Calculated properties

DFT-LDA gives tetragonal H4Li2Pd [I4/mmm] a volume of 8.7 Å3/atom.
DFT-LDA predicts that a (100)-oriented orthorhombic ordered AlP0.5As0.5 surface [Pmn21] (film 7.9 angstroms in thickness) has an ionisation energy of 5.75 eV.
GGA-PBE gives a neutral cadmium antisite on the nickel site in rhombohedral CdNiO2 [R-3m] (28-atom supercell, elemental reference states) (remark: doubtful: it includes the strain energy of another functional's geometry) an energy of formation of -0.43 eV.
PBE+D3(BJ) predicts that monoclinic HfPtS4 [P2/m] (remark: doubtful: the cell's symmetry or starting geometry may have kept it from a lower structure) has a calculated minimum direct energy gap of 0.899 eV.
GGA-PBEsol predicts that a (110)-oriented rock-salt rubidium hydride surface [Fm-3m] (film 12.6 angstroms in thickness) has a CBM depth below vacuum of 0.84 eV.
DFT-LDA gives a two-dimensional structure of hexagonal NbSe2 (niobium diselenide) [P63/mmc] (3-layer) an electronic density of states near the Fermi level (within about 0.2 eV) of 0.854 states/eV per atom.
r²SCAN gives nitrogen incorporated on the carbon sublattice (site 2 of 2) in hexagonal SnC (tin carbide) [P63mc] (doped with 25% nitrogen) a unit-cell parameter a of 3.597 angstrom, a c of 11.61 angstrom, a mean distance between the dopant and its 4 nearest neighbours of 2.187 angstrom and a relative variation of the volume per atom of 1.089 %.
GGA-PBE gives a neutral fluorine vacancy in rutile magnesium fluoride [P42/mnm] (simulation box of 24 atoms) a mean radial displacement of the defect's first coordination shell (positive outward) of 0.008 angstrom and a maximum change in position of a host atom of 0.022 angstrom.
GGA-PBEsol predicts that a (111)-oriented fluorite-type cobalt disilicide surface [Fm-3m] (film 6.1 angstroms in thickness) has an electronic density of states near the Fermi level (within about 0.2 eV) of 0.557 states/eV per atom.
GGA-PBEsol predicts that rhombohedral ordered In0.8Al0.2P0.8As0.2 [R3m] has an electron effective mass of 0.06 mₑ.
PBE+D3(BJ) predicts that a two-dimensional structure of P-gold(I) bromide (thickness 1 layer) has an ionisation energy of 5.36 eV.
MACE-MPA-0 (machine-learned potential) predicts that monoclinic ordered In0.5AlGa0.5O3 [Cm] has a shear modulus (VRH average) of 69.61 GPa, an E_VRH of 181.2 GPa, a maximum zone-centre phonon frequency ω_max of the modelled cell of 769.4 cm-1, an alloy formation enthalpy from the Cm parent compounds InGa3O6 and InAl3O6 of -1.812 meV per atom, a Poisson's ratio (Voigt–Reuss–Hill average) of 0.301 and a longitudinal sound speed in the polycrystalline material of 7.054 km s⁻¹.
DFT-LDA predicts that tungsten incorporated on the vanadium sublattice in monoclinic Si4TiV [P21/m] (1 out of 4) has an electronic density of states near the Fermi level (within about 0.4 eV) of 0.518 states/eV per atom.
r²SCAN gives a (100)-oriented tetragonal Al4Ba surface [I4/mmm] (film 13.7 angstroms in thickness) a work function Φ of 3.49 eV.
HSE06+D3(BJ) predicts that the (10-11) surface of ilmenite-type NaNbO3 [R-3] (17.9 Å film) has a calculated minimum direct energy gap of 5.468 eV. Experimentally, bulk NaNbO3 (Pbcm) has a smallest direct gap of 4.45 eV (295 K, spectroscopic ellipsometry).
GGA-PBE gives a (100)-oriented orthorhombic MoNb surface [Cmmm] (film 4.8 angstroms in thickness) a surface energy per unit area of 2.96 J m-2.
GGA-PBEsol predicts that a (010) slab of orthorhombic InSe (indium monoselenide) [Pnnm] (film 22.1 angstroms in thickness) has a ⟨d_NN⟩ of 2.679 angstrom, a slab thickness d between the centres of the outermost atoms of 19.38 angstrom and a minimum nearest-neighbour distance of 2.647 angstrom.
HSE06@PBE predicts that a (001) slab of monoclinic Ta2O5 (tantalum pentoxide) [C2/m] (film 13.8 angstroms in thickness) has a CBM depth below vacuum of 3.61 eV. In experiments on Ta2O5 (phase not stated), the electron affinity is 3.2 eV.
SevenNet-0 (machine-learned potential) predicts that a neutral germanium vacancy in a sheet of GeSe (germanium selenide) (Se-rich limit, 36-atom supercell) has an energy of formation of -0.16 eV.
GGA-PBEsol predicts that costibite cobalt antimony sulfide has a volume of 16.4 Å3/atom. As measured, it has a volume of 17.15 Å³/atom (diffraction).
MACE-MPA-0 (machine-learned potential) predicts that a (100)-oriented tetragonal Al2NP surface [P-4m2] (film 12.4 angstroms in thickness) has a surface energy per unit area of 0.87 J m-2.
DFT-LDA gives NbMoCr2N2 [P4mm] a calculated electronic band gap of 0.00 eV.
GGA-PBEsol predicts that orthorhombic ordered Al2.5In0.5GaN3As [Imm2] has a theoretical density of 4.688 g cm⁻³, a ⟨d_NN⟩ of 2.001 angstrom, a unit-cell parameter a of 6.659 angstrom, a cell parameter along the b axis of 6.954 angstrom, a c of 9.533 angstrom and a mean separation ⟨d⟩ between indium and its 3 closest neighbors of 2.226 angstrom.
GGA-PBE predicts that tetragonal Al2Ga2Sr [I4/mmm] (remark: doubtful) has an alloy formation enthalpy from the I4/mmm parent compounds SrAl4 and SrGa4 of -32.18 meV per atom.
PW91 predicts that monoclinic Al3In2N6Sc [Cm] (remark: doubtful: it includes the strain energy of another functional's geometry) has a formation energy from the elements of -1.07 eV atom⁻¹.
GGA-PBE predicts that a neutral Sb-on-Pt antisite in SrPtSb [P-6m2] (under +0.75% of biaxial strain in the (0001) plane (on the ordered crystal's own axes), 24-atom cell) has an electronic density of states near the Fermi level (within about 0.4 eV) of 0.438 states/eV per atom.
GGA-PBE gives the (11-20) surface of Ga2AlAs2Sb [P3m1] (4.2 Å film) a CBM depth below vacuum of 3.75 eV.
GGA-PBE predicts that a (010)-oriented monoclinic Au3In2Sb surface [C2/m] (film 10.5 angstroms in thickness) has a work function Φ of 4.08 eV.
r²SCAN predicts that Bi substituting for Hf (site 2 of 2) in Hf4TiSe10 [C2/m] (25% Bi) has an electronic density of states near the Fermi level (within about 0.4 eV) of 0.220 states/eV per atom.
GGA-PBEsol predicts that tin incorporated on the palladium sublattice in AuCu3-type Pd3Sc (1 out of 24) has an electronic density of states near the Fermi level (within about 0.4 eV) of 0.295 states/eV per atom.
RPBE gives a (110)-oriented Heusler MnNi2Sb surface (film 8.4 angstroms in thickness) an electronic density of states near the Fermi level (within about 0.2 eV) of 0.655 states/eV per atom, a spin polarisation of the electronic states near the Fermi level of -16.19 % and a largest local magnetic moment (spin contribution) of 4.254 Bohr magnetons.
GGA-PBE predicts that Cd substituting for In in InBi [F-43m] (1 in 16) has an electronic density of states near the Fermi level (within about 0.4 eV) of 0.179 states/eV per atom.